DFT results

When HgTe (mercury telluride) in I-4m2, #119 is calculated with DFT (LDA), the mean atomic volume is 32.5 Å³/atom. Experimentally, HgTe (F-43m) has a volume of 33.50 Å³/atom (diffraction).
We ran PET-MAD-S 1.6 (machine-learned potential) on ferroelectric LiTaO3 in R3c, #161 and found that its mean atomic volume is 10.5 Å³/atom. When it is measured, the volume is 10.57 Å³/atom (293 K, diffraction).
When rutile (TiO2) (-3% biaxial strain in the (001) plane) is calculated with PET-OMat-S (machine-learned potential), the total energy per atom referenced to zero strain is 20.90 meV per atom and the average in-plane stress (tensile positive) is -10.89 GPa.
We ran DFT-PBE on HfTiB2 (hafnium titanium boride) in P2_1/m, #11 and found that its a is 4.764 Å, its b-axis length is 3.148 Å, its c-axis length is 6.371 Å, its D_calc is 8.622 g/cc, its average nearest-neighbour interatomic distance is 2.142 Å and its β angle of the conventional unit cell is 91.44 °.
When H2PbNi2As2O10 in C2/m, #12 is calculated with PET-OMat-S (machine-learned potential) (remark: not the ground state), the G_VRH is 35.38 GPa, the Hill Young's modulus EH is 92.00 GPa, the VRH Poisson's ratio is 0.300, the polycrystalline longitudinal sound velocity is 4.785 km s⁻¹, the transverse elastic wave velocity in the polycrystal is 2.558 km s⁻¹ and the elastic Debye temperature θD is 376.9 K.
We ran optB88-vdW on ScCdInC2 (scandium cadmium indium carbide) in P-4m2, #115 and found that its formation energy is 0.72 eV/atom.
We ran DFT-PBEsol on Co3Pd in C2/m (no spin) and found that its mean atomic volume is 11.2 Å³/atom.
When Au2InGaO4 (gold indium gallium oxide) in C2/m, #12 (-1% uniaxial strain along [001]) is calculated with DFT-PBEsol, the density of electronic states g(E) within roughly 0.2 eV on either side of the Fermi level is 0.141 states/eV per atom, the total energy per atom referenced to zero strain is 0.692 meV per atom and the uniaxial stress (tension positive) is -1.567 GPa.
We ran TASK on HgZn5STe5 in P3m1 and found that its theoretical lowest direct bandgap is 0.996 eV.
When H4CoO2BrCl in Cm, #8 (spins alternating (110) planes) is calculated with DFT-HSE06, the theoretical lowest direct bandgap is 4.213 eV and the largest single-site spin moment (m_max) is 2.706 Bohr magnetons.
When PbSiC2 in P-6m2, #187 is calculated with rev-vdW-DF2, the elastic stiffness coefficient c44 is 3.76 GPa and the VRH Poisson's ratio is 0.338.
We ran DFT-PBE on AgCuS in Cmcm (+3% biaxial strain in the (001) plane, other dimensions held) and found that its lowest zone-centre optic mode frequency (negative when imaginary) is 41.81 cm⁻¹.
We ran PET-OMat-S (machine-learned potential) on 4H-SiC (+1% biaxial strain in the (0001) plane) and found that its total energy per atom referenced to zero strain is 3.704 meV per atom and its average in-plane stress (tensile positive) is 5.533 GPa.
When InAg3O2 (indium silver oxide) in R-3m, #166 is calculated with DFT-PBE, the formation energy is -0.23 eV/atom.
We ran DFT (LDA) on AlB3N4 in Imm2, #44 (at 4.5 GPa) and found that its theoretical lowest direct bandgap is 3.295 eV.
We ran DFT (LDA) on MnFe2Co in P-6m2 and found that its density of electronic states g(E) within roughly 0.2 eV on either side of the Fermi level is 1.578 states/eV per atom, its Fermi-surface average of vF is 2.458 10⁵ m/s and its largest single-site spin moment (m_max) is 0.000 Bohr magnetons.